Simulation summary

When Pd3Ni3Cu2AuIn3 in No. 2 is calculated with DFT (PBEsol), the volume is 14 Å³/atom.

In the lab, SrO (Fm-3m) shows a volume of 17.18 Å³/atom (diffraction). We ran rigid-ion Morse (force field) on SrO in No. 194 (initially wurtzite) and found that its volume is 21 Å³/atom.

When CdGaAsSe in No. 160 is calculated with r2SCAN+rVV10, the volume is 25 Å³/atom.

We ran DFT (PBEsol) on GaAl3N3As in No. 6 and found that its volume is 13 Å³/atom.

When ilmenite-type MgSnO3 in R-3 is calculated with vdW-DF2, the volume is 12 Å³/atom.

We ran r2SCAN meta-GGA on Ti2WAl5 in No. 47 and found that its volume is 16 Å³/atom.

When TiMo5 in P2/m is calculated with r2SCAN+SOC, the volume is 16 Å³/atom.

We ran HISS+SOC on CuGeTe in Pmn21 and found that its volume is 21 Å³/atom.

When BaMgLi2V2O8 in P-3 is calculated with DFT-LDA, the volume is 12 Å³/atom.

We ran SevenNet-0 (machine-learned potential) on Ca4SOF4 in No. 12 and found that its volume is 16 Å³/atom.

We ran HSE06 hybrid DFT on CuNiO2 in No. 47 (remark: doubtful: it relaxed to a cell whose proportions differ from the given one's by over 8%) and found that its volume is 9 Å³/atom.

We ran DFT-LDA on Sn5SSe2Te2 in No. 160 and found that its volume is 27 Å³/atom.

When RbZnLuBr6 in No. 149 is calculated with DFT (PBEsol), the volume is 35 Å³/atom.

We ran TM on Mg3AuAl3Si2 in No. 189 and found that its volume is 17 Å³/atom.

When Ti2CuGe in No. 123 ((001) plane strained biaxially by -0.5%) is calculated with optB88-vdW, the volume is 15 Å³/atom.

When TiV2Rh9 in No. 164 is calculated with GAM, the volume is 14 Å³/atom.

When In4GaSb5 in No. 44 ((001) plane strained biaxially by -1.2%) is calculated with DFT (PBEsol), the volume is 33 Å³/atom.

When Sc2SnS4 in C2/m is calculated with HISS, the volume is 23 Å³/atom.

We ran SevenNet-0 (machine-learned potential) on Ca3Ta2O8 in R-3m and found that its volume is 15 Å³/atom.

Measurements on P2Se5 (P21/c) find a volume of 26.97 Å³/atom (295 K, diffraction). When P2Se5 in No. 43 is calculated with r2SCAN meta-GGA, the volume is 35 Å³/atom.

We ran DFT (PBEsol) on Pt2AgCu5 in No. 123 and found that its volume is 13 Å³/atom.

When GaTe (C2/m) is measured, the volume is 29.94 Å³/atom (diffraction). We ran r2SCAN+D3(BJ) on hexagonal GaTe in P63/mmc and found that its volume is 30 Å³/atom.

When YSc2GaC in P4/mmm is calculated with r2SCAN+rVV10, the volume is 19 Å³/atom.

When PtAg3 in No. 221 (pressure: 8 GPa) is calculated with SCAN, the volume is 16 Å³/atom.

We ran HSE06 hybrid DFT on HfZr2TiO8 in No. 121 ((001) plane strained biaxially by +1%) and found that its volume is 11 Å³/atom.

We ran MACE-MPA-0 (machine-learned potential) on YSi2TaS8 in No. 119 and found that its volume is 22 Å³/atom.

We ran SevenNet-l3i5 (machine-learned potential) on Ga4AlP2As3 in No. 160 ((0001) plane strained biaxially by -3%) and found that its volume is 21 Å³/atom.

When Zn4S3Te in No. 8 is calculated with r2SCAN meta-GGA, the volume is 22 Å³/atom.

When Sn2TiS3Se3 in No. 156 (pressure: 0.5 GPa) is calculated with rVV10, the volume is 24 Å³/atom.

When Ga2AlNP2 in No. 44 (pressure: 8 GPa) is calculated with r2SCAN meta-GGA, the volume is 16 Å³/atom.

When AgZr4InC2 in P-6m2 is calculated with DFT (PBEsol), the volume is 17 Å³/atom.

When LaNiAl4Ge2 in No. 166 ((0001) plane strained biaxially by -1%) is calculated with HSE06 hybrid DFT, the volume is 19 Å³/atom.